Calculations on the (11-20) surface of AlBN2 (R3m) (4.3 Å film) with HSE06@PBE yield an ionisation energy of 5.73 eV.

With LDA, we obtain for rhombohedral SnPb<sub>4</sub>Se<sub>5</sub>(010) surface (#166) (4.3 Å thick) an ionisation energy of 4.86 eV.

With PBEsol, we obtain for α-GeTe(11-20) surface (#160) (10.6 Å thick) an ionisation energy of 4.89 eV.

Calculations on rocksalt BaS(110) surface (8.9 Å thick) with PBE0@PBE yield an ionisation energy of 4.93 eV. In experiments on BaS (cubic, Fm-3m), the ionisation energy is 4.9 eV (298 K, photoelectric threshold).

Calculations on cubic ZnS(110) surface (9.5 Å thick) with PBEsol+D3 yield an ionisation energy of 6.03 eV. Experimentally, it has an ionisation energy of 7.5 eV ((110) face, photoemission).

With r2SCAN, we obtain for the (111) surface of diamond cubic Si (Fd-3m) (9.4 Å film, hydrogen-capped) an ionisation energy of 4.98 eV.

With LDA, we obtain for monoclinic GaInO<sub>3</sub>(100) surface (#12) (6.4 Å thick) an ionisation energy of 7.13 eV.

With PBE, we obtain for wurtzite MgTe(10-10) surface (8.0 Å thick) an ionisation energy of 5.83 eV.

With PBEsol, we obtain for hexagonal ordered MgS<sub>0.25</sub>Se<sub>0.75</sub>(11-20) surface (#187) (4.5 Å thick) an ionisation energy of 5.94 eV.

With PBE, we obtain for tetragonal ZnCd<sub>2</sub>S<sub>3</sub>(100) surface (#119) (4.1 Å thick) an ionisation energy of 5.94 eV.

Calculations on trigonal GaIn<sub>2</sub>As<sub>2</sub>Sb(11-20) surface (#156) (6.5 Å thick) with PBE yield an ionisation energy of 4.80 eV.

With HSEsol, we obtain for cubic SnCs<sub>2</sub>Cl<sub>6</sub>(111) surface (#225) (17.3 Å thick) an ionisation energy of 7.79 eV.